Simulation summary

When NaLiV$_{2}$Se$_{4}$ (P2/m) (uniaxial [001] strain of +0.75%) is calculated with PBEsol, the a-axis lattice constant is 6.455 Å, the cell length b is 3.596 Å, the c-axis lattice parameter is 6.655 Å, the calculated density is 4.814 g/cm³, the ⟨d$_{NN}$⟩ is 2.608 Å and the minimum first-shell coordination distance d$_{min}$ of V is 2.518 Å.

When Sn$_{2}$Ge$_{2}$S$_{7}$Se (P3m1) is calculated with PET-OMat-S+D3(BJ) (machine-learned potential), the softest optical mode frequency at q = 0 (negative if unstable) is 16.69 cm^-1.

When NaMgAs (P4/nmm) (uniaxial [100] strain of -1.5%) is calculated with r2SCAN, the volume per atom is 22.6 Å³ per atom. Experimentally, unstrained NaMgAs (P4/nmm) has a volume of 23.18 Å³/atom (diffraction).

When beta-Ge$_{3}$N$_{4}$ (initialized in the P63/m phase) is calculated with WC, the calculated minimum direct energy gap is 2.054 eV.

We ran PET-OMat-S (machine-learned potential) on RbPb₂AsBr₂ (P6̄m2, no. 187) and found that its bulk elastic modulus is 25 GPa.

We ran PBE+U on GdNiGeSi2 (P2/m) and found that its formation energy per atom is -0.62 eV per atom.

When TlO4Cl (F-43m) (+0.75% biaxial strain in the (110) plane) is calculated with PBE, the softest optical mode frequency at q = 0 (negative if unstable) is -67.51 cm^-1, the average high-frequency dielectric constant is 2.499 and the static refractive index n(0) averaged over directions is 1.581. Experiment gives unstrained TlO4Cl (Pnma) a refractive index of 1.6427 (at 589 nm, least principal value).

When Cu$_{3}$Ni (Pm$\bar{3}$m) is calculated with PET-OMat-S (machine-learned potential), the formation energy per atom is 0.01 eV per atom.

We ran MACE-MPA-0 (machine-learned potential) on ZrSn$_{3}$O$_{8}$ (P3m1) and found that its formation energy per atom is -1.86 eV per atom.

When TiN (Fm-3m) (on the lattice of ScN) is calculated with r2SCAN, the bulk elastic modulus is 122 GPa. Experiment gives unstrained TiN (rock salt (B1), Fm-3m) a bulk modulus of 288 GPa.

We ran MACE-MPA-0 (machine-learned potential) on WC-type NbN and found that its formation energy per atom is -1.09 eV per atom. Measurements on NbN (phase not stated) find a formation enthalpy of -56.2 kcal/mol (298 K).

When W$_{2}$CoPt (Pmm2) is calculated with PBEsol, the formation energy per atom is -0.10 eV per atom.